DFT results

## Si(100)-(2×1), with one F on each dimer atom, one impact of a neutral 25 eV Ar atom, incident along the normal, on a line that passes 1.31 Å from Si 2.5 Å below the top and 0.63 Å from Si 3.9 Å below the top, slab at 0 K, depths below the host's highest atom, negative above it
r2SCAN molecular dynamics results
remark: one trajectory, not a mean
kinetic energy of the slab (at 37.4 fs): 0.81 eV
kinetic energy of the slab (at 43.9 fs): 0.84 eV
kinetic energy of the slab (at 54.1 fs): 2.39 eV
kinetic energy of the slab (at 69.5 fs): 5.35 eV
kinetic energy of the slab (at 215.6 fs): 5.57 eV
kinetic energy of the slab (at 377.6 fs): 6.30 eV

## ($\bar{1}$11)-oriented monoclinic ZrO$_2$ after surface hydroxylation (4.5 × 10¹⁴ OH/cm² in bridging sites), N atom (in C4H12NSi; bonded to 2 C and Si, and to Zr of the surface) of the adsorbed product of the step O-H* + SiH2(NEt2)2 → O-SiH2(NEt2)* + HNEt2, at a coverage of 0.75/nm²
PBEsol ΔSCF on r2SCAN+rVV10 geometries results
remark: not checked against measurements; the product may have lower forms
core-level N 1s binding-energy shift (relative to N bonded to 2 C and Si in gaseous SiH2(NEt2)2): -0.02 eV

## amorphous Si$_3$N$_4$ film surface with NH$_2$ and NH site densities of 4.3 and 4.3 nm⁻², respectively, reaction N-H* + HfCp2Cl2 → N-Hf(C5H5)Cl2* + CpH (HfCp2Cl2 = dichlorobis(cyclopentadienyl)hafnium), cell footprint 1.16 nm², gas pressure set to 10 Pa
transition-state theory on r2SCAN+rVV10 results
remark: this method missed its lab check on sticking probabilities; a higher saddle may lie on the way; its edge-sharing tetrahedra may be unusually reactive; one patch of a glass that a learned potential made; the adsorbed and transition states count from slightly different forms of the surface; the slab has a lower form; with estimated vibrations
log10 of the prefactor of the reaction from the adsorbed state in s⁻¹ (250 °C): 11.5
log10 of the rate constant of the reaction from the adsorbed state in s⁻¹ (250 °C): -5.0

## clean Ru(0001), reaction HfCl4 → HfCl3* + Cl* at a full inhibitor layer of pivalic acid (bound by tBuCOOH → C5H9O2* + ½ H2; 3.8 per nm²), cell footprint 1.57 nm²
r2SCAN+rVV10 results
remark: not checked against measurements; the top may be a constrained point on the way into the layer
transition-state energy (relative to the separated reactants): -0.35 eV
shift of the transition-state energy by the inhibitor (inhibited less uninhibited surface, each at its best site): 2.47 eV

## intrinsic (111) fault in a sphalerite-structure In$_{0.75}$Ga$_{0.25}$P random alloy, solute atoms not allowed to segregate
DFT (r2SCAN) results
expansion normal to the fault: 0.02 Å

## amorphous Al$_2$O$_3$ with 7.2 OH/nm², reaction O-[C3H9Si]* + WCl5 → O-WCl4* + [C3H9Si]Cl at a full inhibitor layer of (dimethylamino)trimethylsilane (bound by SiMe3(NMe2) + H* → SiC3H9* + C2H7N; 2.7 per nm²), cell footprint 1.11 nm², gas pressure set to 10 Pa
transition-state theory on HSE06-D3(BJ)//r2SCAN+rVV10 results
remark: not checked against measurements; one patch of a glass that a learned potential made; the slab has a lower form; with estimated vibrations
log10 of the net rate per site in s⁻¹, ignoring competing reactions (250 °C): -6.7
log10 of the net rate per site in s⁻¹, ignoring competing reactions (400 °C): -5.6
log10 of the net rate per site in s⁻¹, ignoring competing reactions (550 °C): -4.9

## gaseous YCl, name: yttrium monochloride
B2GP-PLYP-D3(BJ)//ωB97X-D3(BJ) results
remark: not checked against measurements
vertical ionization energy: 6.55 eV
adiabatic ionization energy: 6.52 eV
vertical electron affinity: 0.35 eV
adiabatic electron affinity: 0.48 eV
anion vertical detachment energy: 0.58 eV

## gaseous CoH2Cl, name: chlorodihydridocobalt
ωB97M-V//ωB97X-D3(BJ) results
H 1s share of the extra electron's orbital in the relaxed anion: 73 %
Co 3d share of the extra electron's orbital in the relaxed anion: 14 %
Cl 3p share of the extra electron's orbital in the relaxed anion: 8 %
share of the extra electron's orbital in the relaxed anion that lies outside the free atoms' occupied shells: 5 %
root-mean-square radius of the extra electron's orbital in the relaxed anion: 1.9 Å

## single Zn_Si defect in the first atomic layer of Ni/Si-terminated NiSi(111), unit cell with b < a < c
BEEF-vdW on rescaled rev-vdW-DF2 geometries results
remark: the same calculation in rev-vdW-DF2 missed its lab check on pure metals
substitution energy (Zn taken from solid Zn, Si returned to solid Si): 0.07 eV
segregation energy (from the like site 4.9 Å deep, negative if this site is favored): -0.52 eV

## Si$_{40}$C$_{44}$H$_{60}$ model of a-SiC:H at 42 at% H, one H2O molecule
r2SCAN+rVV10 results
remark: not checked against measurements; the glass is a bond-switching model; in some cells a lower path may be missing, or what the saddle joins is unconfirmed, or the barrier is only a lower bound for its path
barrier to permeation (highest point of the easiest path through the glass, relative to the free gas, median over 5 cells): 0.95 eV
barrier to permeation with zero-point energy (highest point of the easiest path through the glass, relative to the free gas, median over 5 cells): 1.06 eV
barrier to diffusion (highest point of the easiest path through the glass, relative to the lowest site, median over 5 cells): 1.43 eV
barrier to diffusion with zero-point energy (highest point of the easiest path through the glass, relative to the lowest site, median over 5 cells): 1.50 eV

## substitutional Zn on the Sn site in a freestanding puckered SnS monolayer
dielectric-dependent range-separated hybrid r2SCAN results
remark: an unsure charge correction; such values missed their lab check
transition level above valence band (+2/0): 0.46 eV
transition level below conduction band (+2/0): 2.62 eV
transition level relative to the vacuum level (+2/0): -5.21 eV

## amorphous oxide of In and Ga in the atomic ratio 3:1, O atom (bonded to 2 In and 1 Ga; 2.92 Å from the defect) at an O vacancy holding one H (charge -1; as H on metal; the missing O was bonded to 3 In and 1 Ga; nearest metals Ga at 1.3 Å, In at 1.7 Å, In at 2.6 Å, In at 2.6 Å and In at 3.7 Å)
DFT (r2SCAN) results
remark: such values missed their lab check; a learned potential made the glass; metals trap two of the electrons, and in HSE06 such forms are almost never as stable as charge +1
quadrupole coupling C_Q of ¹⁷O: 4.31 MHz
field-gradient asymmetry η: 0.69

## zinc-blende InP (F-43m), interstitial Ni, neutral
PBEsol (partly with r2SCAN force constants) + T-matrix and Boltzmann transport results
remark: the same calculation in r2SCAN missed its lab check
lattice thermal conductivity at 300 K (1e17 defects/cm³): 50.9 W/(m K)
lattice thermal conductivity at 300 K (1e18 defects/cm³): 48.7 W/(m K)
lattice thermal conductivity at 300 K (1e19 defects/cm³): 37.0 W/(m K)
lattice thermal conductivity at 300 K (1e20 defects/cm³): 19.4 W/(m K)
lattice thermal conductivity at 300 K (1e21 defects/cm³): 9.43 W/(m K)

## acid dissociation [Cu(C$_2$H$_3$O$_2$)(H$_2$O)$_5$]⁺(aq) ⇌ [Cu(C$_2$H$_3$O$_2$)(OH)(H$_2$O)$_3$](aq) + H$_2$O + H⁺(aq), ligand, in any protonation state: acetate
PBE0-D3(BJ)/SMD//B3LYP-D4 with no outer waters and a literature proton hydration energy results
remark: the same calculation in ωB97M-V/SMD missed its lab check; the method's mean absolute error on like measurements is 4.1 log units
pKa at 25 °C: 7.7

## beta-ZrSi (Cmcm), axes c < a < b
RPBE results
lattice constant a: 3.797 Å
lattice constant b: 10.012 Å
lattice constant c: 3.790 Å
expt.: a = 3.764, b = 9.917, c = 3.748 Å (diffraction, on the paper's own axes)

## free pair of neutral lithium and sulfur atoms, lowest state found, referenced to the free atoms
scalar-relativistic MP2 results
remark: not checked against measurements
interaction energy (0.7 Å apart): 55.96 eV
interaction energy (0.8 Å apart): 36.27 eV
interaction energy (0.9 Å apart): 24.83 eV
interaction energy (1 Å apart): 17.25 eV
interaction energy (1.1 Å apart): 11.56 eV
interaction energy (1.2 Å apart): 7.230 eV